DFT results

rhombohedral GaN2Sc (R-3m, no. 166), +0.5% (10-10) biaxial strain | r²SCAN | strain energy: 0.606 meV per atom | average in-plane stress (tensile positive): 2.034 GPa
hexagonal HfN (P63/mmc, no. 194) | GGA-PBE | density of states N(E) averaged over approximately EF ± 0.2 eV: 0.364 states/eV per atom | average Fermi velocity: 5.671 10⁵ m/s
AlB2Fe2 MAB phase | GGA-PBE | total magnetic moment per atom: 0.53 μ_B/atom [observed: saturation moment per atom 0.48 μB (2 K, saturation magnetisation)]
cubic BiRuY (F-43m, no. 216) | GGA-PBE (remark: without LO-TO splitting) | top zone-centre optical mode: 146 cm⁻¹
trigonal Cd2HgS4Zn (P3m1, no. 156), -3% strain applied along the [11-20] axis | Stillinger-Weber (force field) | average volume per atom: 23.2 Å^3/atom
monoclinic GePt2Ru2Si3 (Pm, no. 6) | MACE-MPA-0 (machine-learned potential) | lowest zone-center optical phonon frequency (negative if imaginary): 69.34 cm⁻¹
TiHfNbN3 (P3m1) | GGA-PBE | enthalpy of formation: -1.48 eV/atom
monoclinic Be7HgTe8 (Pm, no. 6) | HSE06@PBE | calculated electronic band gap: 1.86 eV
trigonal CdS3Zn2 (P3m1, no. 156) | DFT-LDA | average volume per atom: 20.4 Å^3/atom
tetragonal CNNbZr (P4/mmm, no. 123), -0.5% strain applied along the [001] axis | CHGNet 0.3.0 (machine-learned potential) | strain energy: 0.206 meV per atom | axial stress under uniaxial loading (tensile positive): -1.170 GPa
B11 AgTi (P4/nmm, no. 129) | r²SCAN (remark: without LO-TO splitting) | top zone-centre optical mode: 301 cm⁻¹
h-BN (P63/mmc), -3% uniaxial strain along [1-100] | GW (G0W0@PBE) | calculated Eg (direct): 5.190 eV [observed: BN (hexagonal (layered), P63/mmc): smallest direct gap 6.42 eV (film, 300 K, photocurrent excitation spectroscopy)]